Task: estimate the DFT (r2SCAN) result for V4Cr3Co (Pmmm).
Answer: average volume per atom 12.4 Å3/atom

Q: What does DFT (r2SCAN) give for Ta2Pd9Au (P4/mmm)?
A: The average volume per atom is 15.4 Å3/atom.

Task: estimate the DFT (r2SCAN) result for Y4(Te4O10)(SO4)4 (P-1).
Answer: average volume per atom 15.1 Å3/atom

Q: What does DFT (r2SCAN) give for Ta2V3Fe (R-3m)?
A: The average volume per atom is 14.4 Å3/atom.

Q: What does DFT (r2SCAN) give for Mn3CrSe6 (R3)?
A: The average volume per atom is 20.9 Å3/atom.

Task: estimate the DFT (r2SCAN) result for Ag5Au5Al2 (C2/m).
Answer: average volume per atom 17.1 Å3/atom

Task: estimate the DFT (r2SCAN) result for AuRhF5 (C2/c).
Answer: average volume per atom 15.1 Å3/atom

Q: What does DFT (r2SCAN) give for CoPd2Pt5 (Fmmm)?
A: The average volume per atom is 14.8 Å3/atom.

Task: estimate the DFT (r2SCAN) result for CsAgAc2F8 (P2/m).
Answer: average volume per atom 19.6 Å3/atom

Task: estimate the DFT (r2SCAN) result for Sr2Pt3Sn4Ge (P-4m2).
Answer: average volume per atom 23.7 Å3/atom

Task: estimate the DFT (r2SCAN) result for Zr2MnGe2 (P4/mbm).
Answer: average volume per atom 18.0 Å3/atom

Q: What does DFT (r2SCAN) give for Sc3Rh4Ga2 (P-3m1)?
A: The average volume per atom is 15.6 Å3/atom.

Task: estimate the DFT (r2SCAN) result for MnCo (Cmme).
Answer: average volume per atom 12.2 Å3/atom

Q: What does DFT (r2SCAN) give for Fe2CoAl (Immm)?
A: The average volume per atom is 11.9 Å3/atom.

Q: What does DFT (r2SCAN) give for La3Pd4P4 (Immm)?
A: The average volume per atom is 19.6 Å3/atom.

Task: estimate the DFT (r2SCAN) result for Cu5P (Cmmm).
Answer: average volume per atom 11.7 Å3/atom

Q: What does DFT (r2SCAN) give for Ba3ZnNp2O9 (P-3m1)?
A: The average volume per atom is 15.5 Å3/atom.

Task: estimate the DFT (r2SCAN) result for Na2TlAlF6 (R3).
Answer: average volume per atom 14.3 Å3/atom

Task: estimate the DFT (r2SCAN) result for Ru2Rh9Pt (P4/mmm).
Answer: average volume per atom 13.8 Å3/atom

Q: What does r²SCAN+rVV10 give for Y4SbAsSe2 (P2/m)?
A: The average volume per atom is 25.4 Å3/atom.

Q: What does DFT (r2SCAN) give for SrRh2GeP (I4mm)?
A: The average volume per atom is 19.1 Å3/atom.

Q: What does r²SCAN+rVV10 give for RbNaBeBr4 (P21/m)?
A: The average volume per atom is 28.9 Å3/atom.

Task: estimate the r²SCAN+rVV10 result for CdSnBi2 (I-42d).
Answer: average volume per atom 37.5 Å3/atom

Q: What does DFT (r2SCAN) give for Ti3ZnO (Cmcm)?
A: The average volume per atom is 13.4 Å3/atom.

Q: What does r²SCAN+rVV10 give for TlBiTeSe (R3m)?
A: The average volume per atom is 32.1 Å3/atom.

Task: estimate the r²SCAN+U+rVV10 result for manganese trichloride (C2/c).
Answer: average volume per atom 23.1 Å3/atom

Task: estimate the DFT (r2SCAN) result for RbMgRu2O8 (P-3).
Answer: average volume per atom 16.6 Å3/atom

Task: estimate the r²SCAN+rVV10 result for BaGa2ZrCl8 (P2/m).
Answer: average volume per atom 29.1 Å3/atom

Task: estimate the DFT (r2SCAN) result for PbTaNbO6 (P-31c).
Answer: average volume per atom 14.5 Å3/atom

Q: What does r²SCAN+rVV10 give for magnesium indium sulfide (R-3m)?
A: The average volume per atom is 23.7 Å3/atom.
Experiment gives MgIn2S4 (Fd-3m) a volume of 21.80 Å³/atom (diffraction).

Q: What does r²SCAN+rVV10 give for Li2PbThTe4 (P2/m)?
A: The average volume per atom is 30.5 Å3/atom.

Q: What does DFT (r2SCAN) give for Ti4VIr3 (Pmmm)?
A: The average volume per atom is 14.7 Å3/atom.